Computed values

In experiments on TaB2 (AlB2-type hexagonal, P6/mmm), the bulk modulus is 336.3 GPa (powder, equation of state from high-pressure X-ray diffraction). According to GGA-PBEsol, tantalum diboride (TaB2) (Pmmn) has a bulk modulus B_0 of 261 GPa.
According to r²SCAN, CaNRh (P4/mmm) has a DOS within ~0.4 eV of E_F of 0.431 states/eV per atom.
According to B1WC, CdMg2S4Zn (R3m) has a computed min. direct gap of 2.278 eV.
At the r²SCAN+SOC level, CuLa2Pd (Fm-3m) (remark: doubtful) shows a mean carrier speed at the Fermi energy of 3.839 10⁵ m/s.
According to WC, AlCuNiTa (F-43m) has a C44 of 99.42 GPa, a Voigt-Reuss-Hill Poisson ratio ν_VRH of 0.359, a polycrystalline longitudinal elastic wave velocity v_l of 5.196 km/s, a transverse sound velocity v_t of the polycrystalline aggregate of 2.438 km/s and a Debye temperature from elastic constants of 344.2 K.
At the HSE level, InPdSn (P42/mmc) (remark: without LO-TO splitting) shows an ω_max(Γ) of 166 1/cm.
Experiment gives Mn3N2 (I4/mmm) an ordered moment of 3.4 μB (for Mn, 11 K, neutron powder diffraction). According to MS-B86bl, eta-Mn3N2 (I4/mmm) has a DOS within ~0.4 eV of E_F of 0.411 states/eV per atom and a largest local spin magnetic moment μ_spin of 3.456 μB.
According to DFT-LDA, MnP-type platinum silicide has a DOS within ~0.2 eV of E_F of 0.244 states/eV per atom.
According to HSE, KLi2As (Pmmn) has a mean atomic volume of 23 Å3/atom.
According to PBEsol+D3, KPSn (R3m) has a mean atomic volume of 28 Å3/atom.
At the SCAN level, C4Ge2NbSi5 (P3m1) (remark: doubtful: it includes the strain energy of another functional's geometry) shows a formation energy from the elements of 0.2 eV/atom.
According to r²SCAN0, MgAgGaS3 (Cm) has a mean atomic volume of 22 Å3/atom.